Computed values

| formula | space group | case | expt. | theory | atomic volume [Å3/atom] |
|---|---|---|---|---|---|
| BMg8Pt4 | Fd-3m | - | - | r2SCAN meta-GGA | 17.6 |
| AgCuI4Zn | I-4 | - | - | r2SCAN meta-GGA | 33.8 |
| As2Ni2Tb | Pnma | - | - | r2SCAN meta-GGA | 16.8 |
| HfZr2 | P-6m2 | no spin | - | r2SCAN meta-GGA | 22.9 |
| Ca3Si4 | Immm | - | - | r2SCAN meta-GGA | 22.3 |
| rubidium germanium triiodide | P2_12_12_1 | - | RbGeI3 (Pm-3m): volume 43.07 Å³/atom (diffraction) | r2SCAN+rVV10 | 40.7 |
| Np2NiB2N2 | P-4m2 | - | - | r2SCAN meta-GGA | 13.1 |
| LaS2Tl | R-3m | - | - | r2SCAN+rVV10 | 28.8 |